How well do first-principles methods describe AlI3 (P21/c)?

Volume. Calculations give 49.89 Å³/atom with BEEF-vdW, 38.72 Å³/atom with HSE06+D3, 52.26 Å³/atom with DFT-HSE06, 54.83 Å³/atom with PET-OMat (a learned potential that was trained on PBE), at its own relaxed structure and not DFT's, 43.99 Å³/atom with SCAN, 37.3 Å³/atom with DFT (LDA), 45.3 Å³/atom with r2SCANh, 54.77 Å³/atom with DFT-PBE, 39.81 Å³/atom with vdW-DF3-opt2, 44.34 Å³/atom with r2SCAN-L, 41.76 Å³/atom with DFT-PBEsol, 52.49 Å³/atom with PBE0, 45.19 Å³/atom with DFT-r2SCAN and 40.41 Å³/atom with PBE+D3. Measurements give 41.17 Å³/atom (diffraction).

Cohesive energy. Calculations give 2.76 eV/atom with r2SCAN+rVV10, 2.71 eV/atom with diffusion Monte Carlo, on the r2SCAN+rVV10 structure, 2.61 eV/atom with DFT-r2SCAN and 2.52 eV/atom with RPA, on the r2SCAN+rVV10 structure. Measurements give 209 kcal/mol, or 2.27 eV per atom (298 K) and 2.46 eV per atom (heats of formation).

Density. Calculations give 4.13 g/cm³ with r2SCAN+rVV10 and 3.98 g/cm³ with r2SCAN+D4. Measurements give 3.98 g/cm³ (288 to 298 K) and 3.95 g/cm³.

Formation energy. Calculations give -0.773 eV/atom with PET-MAD (a learned potential that was trained on r2SCAN), at its own relaxed structure and not DFT's, -0.772 eV/atom with DFT-r2SCAN, -0.737 eV/atom with r2SCAN-L, -0.675 eV/atom with DFT-PBE, -0.595 eV/atom with DFT (LDA), -0.803 eV/atom with PBE0, -0.808 eV/atom with r2SCANh, -0.749 eV/atom with r2SCAN+D4, -0.634 eV/atom with optB86b-vdW, -0.627 eV/atom with vdW-DF3-opt2, -0.794 eV/atom with DFT-HSE06, -0.718 eV/atom with r2SCAN+rVV10, corrected for spin-orbit coupling, -0.672 eV/atom with PET-OMat (a learned potential that was trained on PBE), at its own relaxed structure and not DFT's and -0.721 eV/atom with SCAN. Measurements give -313.8 kJ/mol, or -0.8131 eV/atom (formation enthalpy, 298 K), -303 kJ/mol, or -0.785 eV per atom (formation enthalpy, at 298 K) and -302.9 kJ/mol, or -0.7848 eV/atom (formation enthalpy, polycrystal, 298.15 K, solution calorimetry).